First-principles data

Mg₄BiSe₂Cl (I4/mmm); SCAN+rVV10; E_form: -1.08 eV per atom
Ti₂NbVSi₄ (Pmmm), -1.5% biaxial strain in the (010) plane; DFT-r2SCAN; cell volume per atom: 14.2 Å³ per atom
FeCo₃Pt (P2₁/m); mBEEF; calculated E_g: 0.00 eV
Ba₂CoAgN (P4/mmm); PET-OMat-S (machine-learned potential); cell volume per atom: 24.5 Å³ per atom
Ti₄NiAl₅ (P4/mmm); optB88-vdW; D(E) averaged from about 0.2 eV below to about 0.2 eV above E_F: 0.723 states/eV per atom
H₃PO₄ (phosphoric acid) (Cm), at 1 GPa; DFT (LDA) (remark: doubtful: it relaxed to a cell whose proportions differ from the given one's by over 8%); cell volume per atom: 7.6 Å³ per atom [expt.: H3PO4 (P212121) at ambient pressure: volume 8.41 Å³/atom (295 K, diffraction)]
FePd₅Sb (P4/mmm), -0.75% uniaxial strain along [110]; DFT-r2SCAN; D(E) averaged from about 0.4 eV below to about 0.4 eV above E_F: 0.389 states/eV per atom; largest local magnetic moment (spin contribution): 3.569 μ_B
ZrSn3S5Te3 (P3m1), at 0.5 GPa; r2SCAN+D3(BJ); D(E) averaged from about 0.4 eV below to about 0.4 eV above E_F: 0.216 states/eV per atom
SrCaS₄ (P4/nbm); HSE12s; calculated E_g: 2.34 eV
MgCd₃S₂Se₂ (R3m); DFT-HSE06; lattice constant a: 3.899 angstrom; lattice parameter c: 38.25 angstrom; density: 5.774 g/cm^3; average nearest-neighbor distance: 2.735 angstrom; shortest Mg nearest-neighbour distance: 2.656 angstrom; longest Mg–X distance (X = first-shell neighbor): 2.741 angstrom
Kr (krypton) (Im-3m), at 2 GPa; rVV10; calculated E_g: 6.94 eV [expt.: Kr (solid, Fm-3m) at ambient pressure: band gap 11.7 eV (from Wannier series limit, n=2 and 3 lines, optical exciton series)]
BaAu (Pnma); SevenNet-l3i5 (machine-learned potential); E_form: -0.75 eV per atom